Crystal  Symmetry  Method  Theoretical electronic band gap [eV]  experiment
HgZn6O7  P21  DD-RSH-CAM with spin-orbit coupling  3.18  -
MgSc2Se4  P6122  HSE06  1.82  MgSc2Se4 (Fd-3m): band gap = 2.3 eV (powder, optical absorption)
KHf2N3  I4/mmm  r²SCANh  2.52  -
Sc2Hf3Pt3Cu2Sn5  C2  r2SCAN  0.32  -
KH2PO4  Fdd2  GW (G₀W₀@r²SCAN)  9.29  KH2PO4 (I-42d): band gap = 7.0 eV (298 K)
Rb2ZnZrSeS3  Cm  r2SCAN  1.33  -
SrSc8Hf9N18  P-31m  r2SCAN  0.00  -
SrSnN2  I-42d  HSE06  2.18  -
TlAlS2  C2/c  r²SCAN+rVV10  2.18  -
aluminum antimonide  P63mc  HSE06  1.73  AlSb (F-43m): band gap = 1.63 eV (300 K)
Cs3Cu2Cl5  Pnma  HSE06  4.10  -
ordered Cu3PSe2.5S1.5  Pm  DD-RSH-CAM with spin-orbit coupling  1.69  -
Bi14SnTcAs8S12  P3m1  r²SCAN+rVV10  0.59  -
ordered Ba0.5Sr4Ca0.5Si2Se4  R-3m  HSE06  0.00  -
Ba2CaMoO6  I4/m  DD-r²SCANH with spin-orbit coupling  4.33  -
BaFeO3  I4/mmm  HSE06  0.00  -